Simulation summary

At the r²SCAN level, monoclinic ordered WS0.5Te0.75Se0.75 in Pm (remark: doubtful: it includes the strain energy of another functional's geometry) shows an enthalpy of formation of -0.45 eV atom⁻¹. At the r2SCAN+rVV10 level, monoclinic AlB2N3 in C2/m (at 1 GPa) shows a calculated minimum vertical band gap of 3.507 eV. At the HSE06 level, rhombohedral Ti3NbC2N2 in R3m shows a density of states N(E) averaged over approximately E_F ± 0.2 eV of 0.296 states/eV per atom. According to rev-vdW-DF2, hexagonal W3VSe8 in P-6m2 (-0.8% biaxial strain in the (10-10) plane) has a cell parameter along the c axis of 25.84 Å, a ρ_calc of 8.404 g cm⁻³, an average nearest-neighbour interatomic distance of 2.527 Å, a smallest first-neighbour distance of vanadium of 2.484 Å, a distance from vanadium to the furthest atom in its first coordination sphere of 2.490 Å and a (10-10) out-of-plane strain of 0.252 %. At the TASK level, hexagonal CaPdO3 in P6_3mc shows a directionally averaged hole effective mass (harmonic mean) of 2.074 m₀. At the GGA-PBEsol level, tetragonal BaLaPt in P4/nmm (on the lattice of BaCaPt) shows an average nearest-neighbour interatomic distance of 3.027 Å and a ⟨d⟩ from the La site to its 4 NNs of 2.937 Å. According to MACE-MPA-0 (machine-learned potential), monoclinic Fe2Pt3Pd2 in C2/m (remark: without LO-TO splitting) has a top zone-centre optical mode of 205 cm⁻¹. According to r2SCANh, In7Te10 in R32 (+1.5% biaxial strain in the (0001) plane, other dimensions held) has a calculated minimum vertical band gap of 1.856 eV. According to HSE06, cubic wolfram in Fd-3m has a density of states N(E) averaged over approximately E_F ± 0.2 eV of 0.855 states/eV per atom. At the HSE06 level, Hg2Be3Se3Te2 in Cm (+2% uniaxial strain along [010]) shows a length of lattice vector a of 13.36 Å, a b-axis length of 4.076 Å, a cell parameter along the c axis of 9.940 Å, a ρ_calc of 6.445 g cm⁻³, an average nearest-neighbour interatomic distance of 2.372 Å and a smallest first-neighbour distance of beryllium of 2.204 Å. At the GGA-PBEsol level, orthorhombic MnW5 in Cmmm (spins alternating (110) planes) shows an atomic volume of 14.9 A^3/atom. According to MACE-MPA-0 (machine-learned potential), tetragonal LaCoSb2 in P4/nmm has an atomic volume of 24.7 A^3/atom. According to PET-MAD-S 1.6 (machine-learned potential), CaSnS3 in Cmcm has an enthalpy of formation of -1.24 eV atom⁻¹. According to MEAM (force field), B2 TiPd has an atomic volume of 15.6 A^3/atom. When it is measured, the volume is 16.08 Å³/atom (diffraction). According to vdW-DF-C09, Ni2CuAuTe8 in C2/m has a density of states N(E) averaged over approximately E_F ± 0.4 eV of 0.557 states/eV per atom. According to vdW-DF3-opt2, trigonal PbHg3SSe3 in P3m1 (-4.5% biaxial strain in the (0001) plane, other dimensions held) has an E_strained − E_unstrained of 39.52 meV/atom and a half-trace of the in-plane stress tensor (compression negative) of -4.865 GPa. According to MACE-MPA-0 (machine-learned potential), tetragonal ordered Hf0.8Zr0.2Fe in P4/mmm has a bulk elastic modulus of 145 GPa. At the MACE-MPA-0 (machine-learned potential) level, trigonal Co9InSn2 in P-3m1 shows a c44 of 36.22 GPa, a ν_VRH of 0.392, a longitudinal acoustic velocity (polycrystalline average) of 4.952 km s⁻¹, a transverse wave speed c_T in a polycrystalline solid of 2.087 km s⁻¹ and a θ_D from elastic constants of 298.3 K. According to GGA-PBEsol, orthorhombic Sn5Hg2Se3Te4 in Imm2 has an atomic volume of 28.0 A^3/atom. At the GGA-PBEsol level, triclinic ordered Sr5N2Se0.5S1.5 in P1 (-2% biaxial strain in the (010) plane) shows a calculated minimum vertical band gap of 0.921 eV. At the r²SCAN level, rhombohedral La2PdAgO6 in R-3 shows a density of states N(E) averaged over approximately E_F ± 0.2 eV of 0.597 states/eV per atom. At the SevenNet-l3i5 (machine-learned potential) level, monoclinic IrRhSi2 in P2_1/m (+1% biaxial strain in the (010) plane) shows an E_strained − E_unstrained of 1.725 meV/atom and a half-trace of the in-plane stress tensor (compression negative) of 2.018 GPa. According to HSE06, KBaHgSb in P-43m has a calculated bandgap energy of 1.24 eV. At the evGW0@r2SCAN level, orthorhombic Ca4ZnTe4S in Immm shows a calculated minimum vertical band gap of 2.603 eV. At the GAM level, triclinic C7H6ClNO4S in P-1 (-1.5% uniaxial strain along [001], other dimensions held) shows a calculated minimum vertical band gap of 2.596 eV. According to GGA-PBEsol, trigonal PdNi3Au3In3 in P3m1 (-2.4% biaxial strain in the (0001) plane, other dimensions held) has a density of states N(E) averaged over approximately E_F ± 0.2 eV of 0.482 states/eV per atom, an E_strained − E_unstrained of 20.35 meV/atom and a half-trace of the in-plane stress tensor (compression negative) of -8.480 GPa. At the LDA level, monoclinic CaPb2SnTe3S in Pm (remark: doubtful) shows a directionally averaged hole effective mass (harmonic mean) of 0.175 m₀. According to PBEsol0, orthorhombic Na2SnS2Te in Imm2 has a calculated minimum vertical band gap of 3.069 eV. According to r²SCAN, CuSbTe2 in Cmmm (remark: doubtful) has an average electron speed at the Fermi level of 7.443 10⁵ m/s. According to PET-OMat-S (machine-learned potential), tetragonal Ti8NiZn3 in P4/mmm has a bulk elastic modulus of 110 GPa. At the OFR2 level, L12 Fe3Pt (-0.5% biaxial strain in the (111) plane) shows a density of states N(E) averaged over approximately E_F ± 0.2 eV of 1.028 states/eV per atom, an average electron speed at the Fermi level of 3.120 10⁵ m/s, a DOS spin polarization near E_F of -64.18 %, a largest atomic spin magnetic moment of 2.774 μB, an E_strained − E_unstrained of -0.401 meV/atom and a half-trace of the in-plane stress tensor (compression negative) of -0.021 GPa. Experimentally, unstrained Fe3Pt (ordered fcc, Pm-3m) has an ordered moment of 2.7 μB (for Fe). According to PET-OMAD-S+D3(BJ) (machine-learned potential), trigonal BeZn2Se2Te in P3m1 (+0.75% biaxial strain in the (10-10) plane) has an atomic volume of 21.7 A^3/atom.